r2SCAN meta-GGA run on CdMg2Cu2 (I4/mmm) finished: lowest optical phonon at the zone centre (negative if imaginary) = 50.86 cm⁻¹
r2SCAN meta-GGA run on ordered Sr0.5Ca0.5GeSe2 (P2/m), biaxial ε_∥ = +1.2%, (001) plane finished: lowest optical phonon at the zone centre (negative if imaginary) = -66.54 cm⁻¹, mean electronic relative permittivity = 9.244, long-wavelength refractive index (mean over directions) = 3.041
r2SCAN meta-GGA run on SnNbAsO6 (P312) finished: lowest optical phonon at the zone centre (negative if imaginary) = -199.3 cm⁻¹
r2SCAN meta-GGA run on Pt9TiHf2 (P-3m1), biaxial ε_∥ = -0.75%, (0001) plane finished: lowest optical phonon at the zone centre (negative if imaginary) = 67.98 cm⁻¹
DFT (PBEsol) run on ordered In0.375Ga0.625P0.25As0.75 (R3m), +1.2% shear, axes [1-100] and [0001] finished: lowest optical phonon at the zone centre (negative if imaginary) = 25.61 cm⁻¹
PET-OMat-S (machine-learned potential) run on BiAuCa2 (Fm-3m), biaxial ε_∥ = -2.25%, (001) plane finished: lowest optical phonon at the zone centre (negative if imaginary) = 42.78 cm⁻¹
HSE06 hybrid DFT run on K2TeO4 (I4/mmm) finished: lowest optical phonon at the zone centre (negative if imaginary) = 134.4 cm⁻¹
DFT (PBEsol) run on MgSiO3 (R32) finished: lowest optical phonon at the zone centre (negative if imaginary) = 220.6 cm⁻¹, mean electronic relative permittivity = 3.263, mean lattice thermal conductivity at 300 K = 17.14 W/(m K), lattice thermal conductivity across the c axis at 300 K = 15.35 W/(m K), lattice thermal conductivity along the c axis at 300 K = 20.73 W/(m K), mean lattice thermal conductivity at 300 K with a single isotope of each element = 17.34 W/(m K); vs lab value: MgSiO3 (Pbca): electronic permittivity = 2.66 (along c, 60 K, polarised infrared reflectance); MgSiO3 (enstatite, Pbca): thermal conductivity = 4.47 W/(m K) (293 K), thermal conductivity = 4.34 W/(m K) (293 K)